{"compound": "AgInCr2O8", "space_group": "I-4", "system": "biaxially strained by +0.8% in the (001) plane", "method": "PBE", "remark": "doubtful", "a [angstrom]": 4.999, "lattice constant c [angstrom]": 11.50, "density [g/cc]": 5.254, "average distance from each atom to its closest neighbor [angstrom]": 1.794, "shortest Ag–neighbor distance in the first coordination shell [angstrom]": 2.448, "maximum first-shell bond length around silver [angstrom]": 2.498}
{"compound": "Ge2SiC", "space_group": "R3m", "system": "pressure: 4 GPa", "method": "PBE", "a [angstrom]": 3.401, "density [g/cc]": 4.970, "average distance from each atom to its closest neighbor [angstrom]": 2.106, "shortest Ge–neighbor distance in the first coordination shell [angstrom]": 2.028, "maximum first-shell bond length around germanium [angstrom]": 2.378, "volumetric change [%]": -4.794}
{"compound": "SnSi7Ge8", "space_group": "Pm", "method": "PBEsol", "a [angstrom]": 6.865, "lattice constant b [angstrom]": 3.968, "lattice constant c [angstrom]": 13.15, "density [g/cc]": 4.220, "average distance from each atom to its closest neighbor [angstrom]": 2.404, "lattice parameter β (conventional cell) [deg]": 100.1}
{"compound": "Ca3V2O8 (calcium orthovanadate)", "space_group": "C2/m", "method": "PBE+U", "a [angstrom]": 10.21, "lattice constant b [angstrom]": 5.604, "lattice constant c [angstrom]": 6.788, "lattice parameter β (conventional cell) [deg]": 113.6}
{"compound": "GeSb2Se4", "space_group": "I-4m2", "method": "PBEsol", "a [angstrom]": 5.649, "lattice constant c [angstrom]": 11.14, "density [g/cc]": 5.903, "average distance from each atom to its closest neighbor [angstrom]": 2.791}
{"compound": "β-manganese pyrovanadate", "system": "[010] axis strained uniaxially by -2.4%", "method": "PBE", "a [angstrom]": 6.459, "lattice constant b [angstrom]": 8.568, "lattice constant c [angstrom]": 5.107, "density [g/cc]": 3.888, "average distance from each atom to its closest neighbor [angstrom]": 1.808, "shortest V–neighbor distance in the first coordination shell [angstrom]": 1.738, "measured": "Mn2V2O7 (C2/m): a = 6.71, b = 8.726, c = 4.97 Å (on the paper's own axes); unstrained Mn2V2O7 (thortveitite type, C2/m): density = 3.79 g/cm³ (pycnometry)"}
{"compound": "hexagonal BTO", "space_group": "P63/mmc", "method": "PBE", "a [angstrom]": 5.763, "lattice constant c [angstrom]": 14.05, "density [g/cc]": 5.750, "average distance from each atom to its closest neighbor [angstrom]": 2.154, "shortest Ti–neighbor distance in the first coordination shell [angstrom]": 1.967, "maximum first-shell bond length around titanium [angstrom]": 2.010, "measured": "a = 5.735, c = 14.05 Å (hexagonal), density = 5.8 g/cm³ (hexagonal)"}
{"compound": "SnGe", "space_group": "F-43m", "method": "r²SCAN", "a [angstrom]": 6.128, "density [g/cc]": 5.523, "average distance from each atom to its closest neighbor [angstrom]": 2.653}